DFT results

| Formula | Space group | Case | Functional | Remark | Highest Γ-point phonon frequency [1/cm] | measured |
|---|---|---|---|---|---|---|
| In₂PN | P4̄m2, tetragonal | - | LDA | without LO-TO splitting | 449 | - |
| MoCaSr₂O₆ | Fm3̄m, cubic | - | r²SCAN | without LO-TO splitting | 855 | - |
| IrRu | P4/mmm, tetragonal | +0.75% shear strain between [001] and [110] | MACE-MPA-0 (machine-learned potential) | without LO-TO splitting | 146 | - |
| MnP-type nickel monosilicide | Pnma, orthorhombic | +3% biaxial strain in the (001) plane, other dimensions held | PBE | without LO-TO splitting | 360 | NiSi (Pnma): highest zone-centre phonon 398 cm⁻¹ (film, Raman scattering at room temperature) |